Simulation summary

Task: estimate the r²SCAN result for AsCuGeS [Pca2$_{1}$, orthorhombic] (temperature: 300).
Answer: lattice thermal conductivity in its best direction at 300 K by the Boltzmann equation in r2SCAN 9.24 W/(m K), mean lattice thermal conductivity with one isotope of each element at 300 K by the Boltzmann equation in r2SCAN 9.24 W/(m K), share of the heat-carrying phonons' scattering that is by four-phonon collisions at 300 K by the Boltzmann equation in r2SCAN 11.2 %, free path beyond which half of the heat is carried at 300 K by the Boltzmann equation in r2SCAN 153.9 nm, lattice thermal conductivity along a at 300 K by the Boltzmann equation in r2SCAN 9.20 W/(m K) and lattice thermal conductivity along b at 300 K by the Boltzmann equation in r2SCAN 9.01 W/(m K)

Q: What does Boltzmann equation in r2SCAN, with Ca's mass set to 87.6 give for Ca$_{2}$O$_{6}$SbSc [P2$_{1}$/c, monoclinic] (temperature: 300, mass of: Ca, mass: 87.6)?
A: The mean lattice thermal conductivity at 300 K by the Boltzmann equation in r2SCAN, with one element's mass changed is 5.59 W/(m K), the lattice thermal conductivity in its best direction at 300 K by the Boltzmann equation in r2SCAN, with one element's mass changed is 5.95 W/(m K), the lattice thermal conductivity in its worst direction at 300 K by the Boltzmann equation in r2SCAN, with one element's mass changed is 5.37 W/(m K), the ratio of the best direction's lattice thermal conductivity to the worst's at 300 K by the Boltzmann equation in r2SCAN, with one element's mass changed is 1.11, the mean lattice thermal conductivity with one isotope of each element at 300 K by the Boltzmann equation in r2SCAN, with one element's mass changed is 5.62 W/(m K) and the mean width of the phonons, as a share of their frequency, at 300 K by the Boltzmann equation in r2SCAN, with one element's mass changed is 2.18 %.

Task: estimate the Boltzmann equation in r2SCAN result for Hf$_{2}$N$_{4}$Zr [Cmcm, orthorhombic].
Answer: share of the lattice thermal conductivity that is tunnelling between modes at 300 K by the Boltzmann equation in r2SCAN 3.86 %, ratio of the best direction's lattice thermal conductivity to the worst's at 300 K by the Boltzmann equation in r2SCAN 2.39, lattice thermal conductivity in its worst direction at 300 K by the Boltzmann equation in r2SCAN 8.22 W/(m K), mean width of the phonons, as a share of their frequency, at 300 K by the Boltzmann equation in r2SCAN 1.66 % and mean lattice thermal conductivity at 300 K by the Boltzmann equation in r2SCAN 12.49 W/(m K)

Q: What does GGA-PBEsol give for Ca3Ag4 [R-3]?
A: The net moment is 0.00 μB/atom.

Task: estimate the r²SCAN result for CuCd3InS5 [P1].
Answer: lattice thermal conductivity in its best direction at 300 K by the Boltzmann equation in r2SCAN 6.73 W/(m K)

Q: What does AMSET without the carriers' screening of phonons (r2SCAN's bands fitted to HSE06's, with spin-orbit coupling) give for HgCd4Te5 [R3m]?
A: The mobility of holes at 600 K by AMSET is 26 cm²/(V s), the peak power factor with holes at 600 K by AMSET is 5.3 μW/(cm K²), the Seebeck coefficient with 10¹⁹ holes per cm³ at 600 K by AMSET is 313 μV/K, the peak figure of merit with holes at 600 K for an assumed lattice is 0.26, the mobility of holes at 600 K by AMSET along the second-best axis is 34 cm²/(V s) and the rate at which polar phonons scatter holes in the pure crystal at 600 K is 115.1 per ps.

Task: estimate the HSE06 result for Lu2S3 [R-3c].
Answer: lattice thermal conductivity along a at 300 K by the Boltzmann equation in HSE06 5.84 W/(m K), lattice thermal conductivity along b at 300 K by the Boltzmann equation in HSE06 5.84 W/(m K), lattice thermal conductivity along c at 300 K by the Boltzmann equation in HSE06 7.31 W/(m K), free path beyond which half of the heat is carried at 300 K by the Boltzmann equation in HSE06 117.1 nm, mean lattice thermal conductivity with one isotope of each element at 300 K by the Boltzmann equation in HSE06 6.34 W/(m K) and share of the heat-carrying phonons' scattering that is by four-phonon collisions at 300 K by the Boltzmann equation in HSE06 6.2 %

Q: What does r²SCAN give for NNb$_{3}$Si [Cmcm, orthorhombic]?
A: The bulk modulus is 240 GPa.

Task: estimate the r2SCAN+rVV10 result for Se$_{4}$TeZn$_{5}$ [P3m1, trigonal].
Answer: volume 23.6 Å³/atom

Task: estimate the r2SCAN with independent particles and r2SCANh's gap result for LaNa$_{3}$O$_{3}$ [Pm-3m, cubic] (gap: own, wavelength: 589, thickness: 500).
Answer: spread of the onset of absorption between polarisations 0.00 eV, absorption coefficient at 589 nm 0.44 per μm, limiting solar efficiency of a film 500 nm thick 14.3 % and electronic permittivity by independent particles 3.22

Task: estimate the r²SCAN result for AgIn$_{2}$Sm [I4/mmm, tetragonal].
Answer: energy of formation -0.50 eV/atom

Task: estimate the r2SCAN+rVV10 result for ErI$_{6}$Li$_{3}$ [C2, monoclinic].
Answer: shear modulus 11 GPa and Young's modulus 26 GPa

Q: What does HSE06 give for Ag$_{2}$CdGeTe$_{4}$ [I-4, tetragonal]?
A: The calculated least direct gap is 0.79 eV.

Q: What does r2SCAN+rVV10 give for CdCu$_{2}$S$_{2}$SnTe$_{2}$ [C2, monoclinic]?
A: The mean linear thermal expansion at 300 K in the full quasi-harmonic approximation by r2SCAN is 8.8 10⁻⁶/K and the share of the positive part of the expansion at 300 K that modes with a negative Grüneisen parameter cancel, by r2SCAN is 22 %.

Task: estimate the r2SCAN+D4 result for Cl$_{4}$FSb [I-4, tetragonal].
Answer: density 2.88 g/cm³ and energy above competing phases -1 meV/atom

Q: What does r2SCAN+rVV10 give for S$_{4}$SiSr$_{2}$ [P2$_{1}$, monoclinic]?
A: The net moment is 0.00 μB/atom.

Q: What does r²SCAN give for BeCaO$_{4}$Zn$_{2}$ [I-42m, tetragonal]?
A: The net moment is 0.00 μB/atom.

Q: What does Eliashberg theory (on r2SCAN's linear response, with PBEsol's spin-orbit correction) give for C$_{3}$Hf$_{2}$Nb$_{2}$ [R-3m, rhombohedral] (spin-orbit: if heavy)?
A: The superconducting temperature by isotropic Eliashberg theory in r2SCAN, with any correction for spin-orbit coupling is 0.0 K, the superconducting temperature by anisotropic Eliashberg theory in r2SCAN, with any correction for spin-orbit coupling is 0.0 K, the electron-phonon coupling λ is 0.32, the logarithmic mean energy of the phonons that couple in r2SCAN, with any correction for spin-orbit coupling is 33.2 meV, the Sommerfeld coefficient γ in r2SCAN, with any correction for spin-orbit coupling is 5.18 mJ/(mol K²) and the product of λ and the phonons' mean square energy in r2SCAN, with any correction for spin-orbit coupling is 729 meV².

Q: What does r2SCAN+rVV10 give for RbS$_{3}$SiTl [C2/m, monoclinic]?
A: The bulk modulus is 21 GPa.

Task: estimate the r²SCAN result for the Nd$_{3}$Rh$_{3}$Si(20-1) surface [C2/m, monoclinic].
Answer: work function 2.64 eV

Q: What does Boltzmann equation in the hybrid HSE06 give for Sr4SbAsO [P4/nmm] (temperature: 300)?
A: The mean lattice thermal conductivity at 300 K by the Boltzmann equation in HSE06 is 1.34 W/(m K), the lattice thermal conductivity in HSE06 at 300 K in the worst direction is 0.87 W/(m K), the ratio of the lattice thermal conductivity in HSE06 at 300 K in the best direction to that in the worst is 1.81, the mean width of the phonons, as a share of their frequency, in HSE06 at 300 K is 7.5 % and the share of the lattice thermal conductivity that is tunnelling between modes at 300 K by the Boltzmann equation in HSE06 is 15.16 %.

Measurements on LiPZn (F-43m) find a band gap of 2.12 eV (95 K).
Task: estimate the G0W0 with the Wannier-Mott model (from r2SCAN) result for Nowotny–Juza LiPZn (remark: estimated for the indirect exciton, with the direct one at 2.71 eV, and with the binding by the Wannier-Mott model).
Answer: calculated optical gap by G0W0 and the Bethe-Salpeter equation 2.04 eV

Task: estimate the HSE06 result for La$_{2}$O$_{7}$Pd$_{2}$ [Fd-3m, cubic].
Answer: calculated least direct gap 2.56 eV

Task: estimate the r²SCAN result for cubic KO$_{3}$Os.
Answer: density 7.81 g/cm³, energy above competing phases 43 meV/atom and cohesive energy 4.93 eV/atom